{"compound": "MnNi3 (0001)", "space_group": "P63/mmc, No. 194", "system": "8.1 Å thick", "method": "HSE06 hybrid DFT", "calculated band gap E_g [eV]": 0.0, "lab value": "bulk MnNi3 (ordered fcc, Pm-3m): band gap 0 eV (metallic, no gap)"}
{"compound": "CoAuIn3 (11-20)", "space_group": "P3m1, No. 156", "system": "9.0 Å thick", "method": "GGA-PBEsol", "specific surface energy [J/m2]": 0.9}
{"compound": "Zr8Ni3Au", "space_group": "C222, No. 21", "system": "Cu_Ni (site 1 of 3), 1/9 substitution", "method": "HSE03", "D(E) averaged from about 0.4 eV below to about 0.4 eV above E_F [states/eV per atom]": 0.936}
{"compound": "GST124 (GeSb2Te4)", "space_group": "R3m, No. 160", "system": "atomically thin sheet, 2 ML", "method": "HSE06 hybrid DFT", "remark": "doubtful: the gap is so narrow that the bands may be crossed or inverted", "calculated band gap E_g [eV]": 0.1}
{"compound": "Sc4InC2S", "space_group": "P-6m2", "system": "(11-20) surface, 5.0 Å film", "method": "DFT-LDA", "remark": "doubtful", "work function [eV]": 3.6}
{"compound": "Y4P3Se", "space_group": "I4/mmm, No. 139", "system": "neutral V_P (site 1 of 2), 32-atom host supercell, chemical potentials taken from the elemental phases", "method": "r2SCAN+SOC", "formation enthalpy [eV]": 4.2}
{"compound": "LaHfGe3", "space_group": "P63/mmc, No. 194", "method": "r2SCAN meta-GGA", "mean atomic volume [Å3/atom]": 22}
{"compound": "Sr3Rh4Zn2", "system": "(001) film, about 8 Å thick (on the ordered crystal's own axes), with Pd for the outermost Rh", "method": "GGA-PBEsol", "work function [eV]": 2.9}
{"compound": "La4Ti3O12", "space_group": "R-3, No. 148", "method": "r2SCAN+rVV10", "calculated largest eigenvalue gap in the neighborhood of the Fermi level [eV]": 3.432, "calculated E_gap (HOMO-LUMO) [eV]": 3.432, "lab value": "band gap 3.95 eV (powder, diffuse reflectance onset)"}
{"compound": "V3Ru5", "space_group": "Pbam, No. 55", "method": "GGA-PBEsol", "D(E) averaged from about 0.4 eV below to about 0.4 eV above E_F [states/eV per atom]": 0.602, "G_Hill [GPa]": 125.0, "modulus of elasticity (Hill average) [GPa]": 327.5, "Poisson's ratio ν_H in the Hill approximation": 0.310, "longitudinal sound velocity v_l (polycrystalline) [km s⁻¹]": 6.632, "polycrystalline shear wave velocity [km s⁻¹]": 3.482}
{"compound": "Mo2CoNiSi2", "space_group": "R3m, No. 160", "method": "r2SCAN meta-GGA", "mean atomic volume [Å3/atom]": 14}
{"compound": "FeNi5 (101)", "space_group": "P4/mmm, No. 123", "system": "11.9 Å thick", "method": "HSE06 hybrid DFT", "remark": "doubtful: the cells may be in different spin or electronic states, so their differences needn't come from the stated change", "magnetization M [μ_B/atom]": 1.2}
{"compound": "Y3Au4Ga2 (010)", "space_group": "C2/m, No. 12", "system": "9.0 Å thick", "method": "HSE06 hybrid DFT", "calculated band gap E_g [eV]": 0.0}
{"compound": "SrCa2Al", "space_group": "P4/mmm, No. 123", "method": "HSE06 hybrid DFT", "remark": "doubtful: it includes the strain energy of another functional's geometry", "formation energy per atom [eV atom⁻¹]": -0.1}
{"compound": "Hg6S2Se3Te", "space_group": "P-4m2, No. 115", "system": "neutral V_Hg (site 2 of 3), 24-atom supercell", "method": "r2SCAN meta-GGA", "average outward displacement of the defect's nearest neighbors [Å]": -0.422, "largest displacement magnitude among host-lattice atoms [Å]": 1.229}
{"compound": "CeCr2CSi2", "space_group": "P4/mmm", "system": "neutral C interstitial, 24-atom cell, from the pure elements", "method": "AM05", "remark": "doubtful: it includes the strain energy of another functional's geometry", "formation enthalpy [eV]": 2.7}
{"compound": "SrTaIr (100)", "space_group": "P4/nmm, No. 129", "system": "11.3 Å thick", "method": "r2SCAN meta-GGA", "D(E) averaged from about 0.2 eV below to about 0.2 eV above E_F [states/eV per atom]": 0.947}
{"compound": "LaNiCu11", "space_group": "P-1, No. 2", "method": "r2SCAN meta-GGA", "lattice parameter a [Å]": 4.809, "length of lattice vector b [Å]": 6.362, "lattice parameter c [Å]": 6.491}
{"compound": "BaMgIn3", "system": "film, in (100) orientation,, ≈7 Å thick, In → Ga substitution at the outermost In sites", "method": "GGA-PBEsol", "D(E) averaged from about 0.2 eV below to about 0.2 eV above E_F [states/eV per atom]": 0.648}
{"compound": "magnesium boron nitride (Mg3BN3)", "space_group": "P4/mmm, No. 123", "method": "MN12-SX", "median optical transition energy [eV]": 8.779}
{"compound": "Nb2Se3", "space_group": "P3m1", "system": "sheet, 1 layer", "method": "rMS-RPBEl", "remark": "doubtful", "work function [eV]": 5.0}
{"compound": "CrAl", "system": "film, in (110) orientation,, around 11 Å in thickness", "method": "r2SCAN meta-GGA", "remark": "doubtful", "magnetization M [μ_B/atom]": 0.3}
{"compound": "Mg2Sc6CO", "space_group": "Fm-3m", "system": "neutral C vacancy, 40-atom cell", "method": "r2SCAN meta-GGA", "average outward displacement of the defect's nearest neighbors [Å]": 0.067, "largest displacement magnitude among host-lattice atoms [Å]": 0.067}
{"compound": "B1 magnesium oxide", "system": "Co_Mg, 1/27 substitution", "method": "HSE06 hybrid DFT", "remark": "doubtful", "calculated largest eigenvalue gap in the neighborhood of the Fermi level [eV]": 3.663, "lab value": "undoped MgO (rock salt, Fm-3m): band gap 7.7 eV"}